Calculated properties

rSCAN gives tetragonal MgC₂ (P4₂/mnm) (+3% biaxial strain in the (100) plane, other dimensions held) a calculated bandgap of 3.12 eV. optB86b-vdW predicts that Fe2Pt (P-3m1) (at 20 GPa) has a calculated bandgap of 0.00 eV. WC predicts that monoclinic IrNi₄CuAl₄ (Cm) has a calculated bandgap of 0.00 eV. HSE gives Cs4Ag2AsP (Amm2) a calculated bandgap of 1.65 eV. LC-ωPBE gives rhombohedral CoRh₃As₄S₄ (R3) a calculated bandgap of 6.24 eV. HSE predicts that cubic NaCaCoH₆ (F-43m) has a calculated bandgap of 4.48 eV. r²SCAN gives InGa3Al2N6 (R3) (-3% biaxial strain in the (11-20) plane, other dimensions held) a calculated bandgap of 2.79 eV. GGA-PBEsol gives RbBeAs (P63/mmc) (on the lattice of RbBeP) a calculated bandgap of 0.42 eV. GGA-PBEsol predicts that trigonal KNaCu₂TeSe (P-3m1) (+5.4% shear strain between [11-20] and [1-100]) has a calculated bandgap of 0.00 eV. rVV10 gives triclinic C₄H₅NO₄S (P-1) (+1.5% biaxial strain in the (001) plane) a calculated bandgap of 3.47 eV. B3LYP gives NaIn3Sb2Te2 (P-4m2) a calculated bandgap of 1.14 eV. HSE gives tetragonal As₃Cl₁₄Br (I4/m) a calculated bandgap of 1.67 eV. HSE gives hexagonal Nb₂Mn₃Pt (P6₃/mmc) a calculated bandgap of 0.00 eV. HSE gives tetragonal Be₂Hg₃SSe₄ (I-4m2) a calculated bandgap of 0.65 eV. HSE gives Zr2Ir3CuSi4 (P-4m2) (+2% biaxial strain in the (001) plane) a calculated bandgap of 0.00 eV. BEEF-vdW gives SnSe2 (Pbca) (remark: doubtful: the gap is so narrow that the bands may be crossed or inverted) a calculated bandgap of 0.12 eV. Experiment gives SnSe2 (phase not stated) a band gap of 1.0 eV (single crystal, indirect). HSE predicts that orthorhombic SnPtS₄ (Imma) (on the lattice of SnPtSe4) has a calculated bandgap of 1.80 eV. TASK gives cubic KAcCl₄ (Fd-3m) a calculated bandgap of 5.71 eV. r²SCAN predicts that orthorhombic Pb₄SnSe₂Te₃ (Imm2) (+4.5% biaxial strain in the (010) plane, other dimensions held) has a calculated bandgap of 0.90 eV. HSEsol predicts that rhombohedral GeAs₂Te₄ (R-3m) (+1% biaxial strain in the (0001) plane) has a calculated bandgap of 0.39 eV. DFT-LDA predicts that triclinic C₂₈H₁₂F₄N₄O₂S₂ (P-1) has a calculated bandgap of 0.24 eV. r²SCAN gives rhombohedral BeCd₃TeSe₃ (R3m) a calculated bandgap of 1.44 eV. GGA-PBEsol predicts that trigonal CaW₂O₆ (P-31m) has a calculated bandgap of 0.00 eV. GGA-PBEsol predicts that tetragonal Gd₃AlO (P-4m2) (at 1.5 GPa) has a calculated bandgap of 0.00 eV. rSCAN gives rhombohedral Pb₃Hg₂Se₂Te₃ (R3m) (remark: doubtful: the gap is so narrow that the bands may be crossed or inverted) a calculated bandgap of 0.06 eV. HISS predicts that wolframite-type NiWO₄ (remark: not the ground state) has a calculated bandgap of 4.51 eV. Experimentally, it has an optical gap of 3.0 eV (from a Tauc plot that assumes an indirect gap, at room temperature, by optical absorption, on a platelet of compacted powder). r2SCAN+rVV10 predicts that Ta4Pt5Pd (P4/mmm) (+1.5% uniaxial strain along [100]) has a calculated bandgap of 0.00 eV. r²SCAN gives orthorhombic VSe (Cmcm) a calculated bandgap of 1.11 eV. HSE predicts that orthorhombic Ta₃Nb (Cmcm) has a calculated bandgap of 0.00 eV. HSE predicts that MgLu2SiO6 (R-3) has a calculated bandgap of 6.96 eV. rev-vdW-DF2 gives orthorhombic VSe₅ (Cmcm) (no spin) a calculated bandgap of 0.00 eV. HSE predicts that BeCd3S4 (I-42m) (+2% uniaxial strain along [110]) has a calculated bandgap of 2.67 eV.